First-principles data

1. V₂O₅ (P2₁/c, No. 14): sX-LDA computed band-gap energy 3.53 eV [lab value: V2O5 (Pmmn): optical gap 2.31 eV (powder, diffuse reflectance)]
2. InPdGd(101̄0) surface (P6̄2m, No. 189), t_film = 6.6 Å: DFT-PBEsol computed band-gap energy 0.00 eV
3. Na2YInSe4 (P2/m): DD-r2SCANH computed band-gap energy 1.90 eV
4. Y₂LaCaC₈ (Imma, No. 74): DFT (r2SCAN) computed band-gap energy 0.00 eV
5. β-SrCN₂(112̄0) surface, t_film = 5.9 Å: DFT-PBEsol computed band-gap energy 2.16 eV
6. Pd₂LaBaSb₂(112̄0) surface (P3̄m1, No. 164), t_film = 4.6 Å: DFT (r2SCAN) computed band-gap energy 0.00 eV
7. AgCu2I2Br2 (Cmm2): hybrid DFT (HSE06) computed band-gap energy 0.00 eV
8. Bi₃SeS₃ (P2₁/m, No. 11): HSEsol computed band-gap energy 0.00 eV